When WMoS3Se (P3m1) (-3% uniaxial strain along [0001]) is calculated with PBE+D3(BJ) (remark: without LO-TO splitting), the maximum zone-center phonon frequency (no LO-TO splitting) is 464 cm⁻¹. When ZrNb5 (P2/m) is calculated with MACE-MPA-0 (machine-learned potential) (remark: without LO-TO splitting), the maximum zone-center phonon frequency (no LO-TO splitting) is 172 cm⁻¹. When GaSb (I-4m2) (-0.75% uniaxial strain along [110]) is calculated with PET-MAD-S 1.6 (machine-learned potential) (remark: without LO-TO splitting), the maximum zone-center phonon frequency (no LO-TO splitting) is 146 cm⁻¹. In the lab, unstrained GaSb (zinc blende, F-43m) shows a highest zone-centre phonon of 225.6 cm⁻¹ (Raman scattering). We ran DFT-PBEsol on TiOSe (F-43m) (remark: without LO-TO splitting) and found that its maximum zone-center phonon frequency (no LO-TO splitting) is 269 cm⁻¹.